Within HSE06+D3(BJ)-ATM, HgCuAl2O4 in P-6m2, #187 is found to have a maximum site-projected spin moment of 0.319 μ_B.

Within PBE+U, bixbyite manganese(III) oxide in Ia-3, #206 (uniaxial strain ε = +0.75% along [001]) is found to have a maximum site-projected spin moment of 4.005 μ_B. Experimentally, unstrained Mn2O3 (Pbca) has an ordered moment of 3.5 μB (for Mn, 2 K, neutron powder diffraction).